1. cubic Ca₃Ni₄Sn₄ (space group No. 217): r2SCAN mean atomic volume 21 Å³/atom
2. rhombohedral LaNi₂RhGa₄ (space group No. 166): r2SCAN mean atomic volume 17 Å³/atom
3. hexagonal KScS₂ (space group No. 194): r2SCAN mean atomic volume 23 Å³/atom [experiment: KScS2 (R-3m): volume 22.76 Å³/atom (292 K, diffraction)]
4. cubic PaCu₅ (space group No. 216): r2SCAN mean atomic volume 14 Å³/atom
5. monoclinic Y₄CuIn (space group No. 11): r2SCAN mean atomic volume 27 Å³/atom
6. orthorhombic Pr₃Co₃Ga (space group No. 63): r2SCAN mean atomic volume 21 Å³/atom
7. monoclinic Cu₂Au₈Zn (space group No. 12): r2SCAN mean atomic volume 16 Å³/atom
8. monoclinic CsZn₂InCl₆ (space group No. 15): r2SCAN+rVV10 mean atomic volume 28 Å³/atom